First-principles data

WMoReS6 (Cm, #8), ultrathin sheet, 2 layers thick | r2SCAN+D3(BJ) | work function Φ 4.33 eV
4H-SnS2 (P63mc) | PBE+D3(BJ) | ΔH_f -0.55 eV per atom; vs observed: SnS2 (P-3m1): formation enthalpy -153 kJ/mol
WSiC2 (P3m1, #156) | PBEsol | lattice constant a 3.080 Å | c-axis lattice parameter 11.09 Å | theoretical density 8.597 g/cm^3 | average distance from each atom to its closest neighbor 1.921 Å | shortest interatomic distance 1.877 Å
BeSnP2, slab cut parallel to the (110) plane, ~10 Å thick, indexed on the ordered crystal's axes, outermost P replaced by Sb | PBEsol | calculated min. direct gap 0.586 eV
WReO6 (P4/mmm), neutral Re vacancy, 32-atom cell | PBEsol (remark: doubtful) | D(E) averaged from about 0.4 eV below to about 0.4 eV above E_F 0.444 states/eV per atom
WS2 (P6_3/mmc, #194), ultrathin sheet, 2 layers thick | rev-vdW-DF2 | ionization energy 5.49 eV; vs observed: WS2 (R3m): ionisation energy 5.74 eV (film, 1 layer)
Ag, (0001) film, about 14 Å thick, with Fe for the outermost Ag | PW91 | D(E) averaged from about 0.2 eV below to about 0.2 eV above E_F 1.031 states/eV per atom | spin polarization P close to the Fermi level -67.46 %
KBa4Sb3O (I4/mcm, #140), point defect O_i⁰, 36 atoms per supercell | r2SCAN | maximum host-atom displacement Δr_max 0.271 Å